{"compound": "MgTaC2O5", "space_group": "C2/m", "method": "r2SCAN+rVV10", "remark": "without LO-TO splitting", "highest-frequency Γ mode without LO–TO splitting [cm-1]": 1863}
{"compound": "RbDyO2", "space_group": "R-3m", "method": "PBEsol, quasi-harmonic to first order", "average linear thermal expansion coefficient from 300 to 1000 K calculated with PBEsol [×10⁻⁶ K⁻¹]": 14.3, "PBEsol coefficient of linear thermal expansion (CLTE) at 300 K, averaged over the three axes [×10⁻⁶ K⁻¹]": 13.3, "PBEsol Grüneisen parameter γ at 300 K": 1.58, "(∂P/∂T)_V at 300 K from PBEsol [MPa/K]": 3.42, "a-axis thermal expansion coefficient at 300 K (PBEsol) [×10⁻⁶ K⁻¹]": 11.1, "b-axis coefficient of thermal expansion α_b at 300 K calculated with PBEsol [×10⁻⁶ K⁻¹]": 11.1}
{"compound": "Na4Al3Si3O12I", "space_group": "P-43n", "method": "r²SCAN", "average volume per atom [Å^3/atom]": 15.9, "observed": "volume = 16.02 Å³/atom (293 K, diffraction)"}
{"compound": "PbFCl-type calcium hydride chloride", "method": "PBEsol's harmonic phonons, and in part a learned potential's expansion of a structure that it relaxed and DFT didn't", "band-gap ZPR [meV]": -559, "E_g(300 K) − E_g(static) [meV]": -732, "bandgap temperature coefficient dE_g/dT at 300 K [meV/K]": -0.921}